Experimentally, unstrained Cu (Fm-3m) has a volume of 11.50 Å³/atom (diffraction). According to PET-OMat-S (machine-learned potential), Cu (uniaxial [001] strain of +3%) has a V/N of 11.9 A^3/atom.
At the DFT-r2SCAN level, ZnSb₂ in #164 shows a V/N of 24.7 A^3/atom.
According to DFT-PBEsol, AuIn₂Bi in #160 has a V/N of 26.0 A^3/atom.
According to EAM (force field), PdNi₁₂Ag₃ in #123 has a V/N of 12.6 A^3/atom.